{"formula": "MoSe4Ta2Te2", "sg": "P3m1", "case": "-3.6% uniaxial deformation along [11-20]", "xc": "rVV10", "lattice constant a [Å]": 3.522, "lattice constant c [Å]": 20.78, "density [g/cm³]": 7.848, "mean distance to the nearest neighbour [Å]": 2.660, "shortest distance from Ta to its first shell of neighbours [Å]": 2.618, "longest distance from Ta to its first shell of neighbours [Å]": 2.654}
{"formula": "Zn2PN3", "sg": "Cmc21", "case": "+1% biaxial strain in the (010) plane", "xc": "r2SCAN", "lattice constant a [Å]": 9.422, "lattice constant b [Å]": 5.408, "lattice constant c [Å]": 4.980, "density [g/cm³]": 5.332, "mean distance to the nearest neighbour [Å]": 1.760, "shortest distance from N to its first shell of neighbours [Å]": 1.617, "expt.": "Zn2PN3 (Cmc21): a = 9.418, b = 5.44, c = 4.948 Å (powder X-ray diffraction, on the paper's own axes)"}
{"formula": "BiS3Sc", "sg": "R3c", "case": "+1.6% uniaxial deformation along [1-100]", "xc": "HSE06", "lattice constant a [Å]": 6.899, "lattice constant c [Å]": 17.73, "density [g/cm³]": 4.827, "mean distance to the nearest neighbour [Å]": 2.589, "shortest distance from Sc to its first shell of neighbours [Å]": 2.554, "longest distance from Sc to its first shell of neighbours [Å]": 2.642}
{"formula": "Fe5Ge", "sg": "P-3m1", "xc": "r2SCAN", "lattice constant a [Å]": 4.072, "lattice constant c [Å]": 5.005, "density [g/cm³]": 8.128, "mean distance to the nearest neighbour [Å]": 2.474}
{"formula": "ZrAuZn4", "sg": "P6/mmm", "xc": "r2SCAN", "lattice constant a [Å]": 4.294, "lattice constant c [Å]": 6.001, "density [g/cm³]": 9.527, "mean distance to the nearest neighbour [Å]": 2.619, "shortest distance from Zr to its first shell of neighbours [Å]": 2.916, "longest distance from Zr to its first shell of neighbours [Å]": 3.001}
{"formula": "Ga2O3", "sg": "R3m", "case": "-1% equibiaxial strain in (0001)", "xc": "r2SCAN", "lattice constant a [Å]": 3.120, "lattice constant c [Å]": 18.02, "density [g/cm³]": 6.148, "mean distance to the nearest neighbour [Å]": 1.936, "shortest distance from O to its first shell of neighbours [Å]": 1.802, "longest distance from O to its first shell of neighbours [Å]": 2.060, "expt.": "unstrained Ga2O3 (α, corundum, R-3c): density 6.4666 g/cm³"}
{"formula": "PtS3Se3Sn2", "sg": "P3m1", "case": "P = 2 GPa", "xc": "r2SCAN+D3(BJ)", "lattice constant a [Å]": 3.686, "lattice constant c [Å]": 16.63, "density [g/cm³]": 6.499, "mean distance to the nearest neighbour [Å]": 2.561, "mean distance from the Pt site to its 6 nearest neighbours [Å]": 2.457}
{"formula": "Cl7RbSc2", "sg": "Cmmm", "case": "-3% equibiaxial strain in (001)", "xc": "r2SCAN", "lattice constant a [Å]": 7.832, "lattice constant b [Å]": 12.73, "lattice constant c [Å]": 5.040, "density [g/cm³]": 2.799, "mean distance to the nearest neighbour [Å]": 2.622, "shortest distance from Rb to its first shell of neighbours [Å]": 3.411}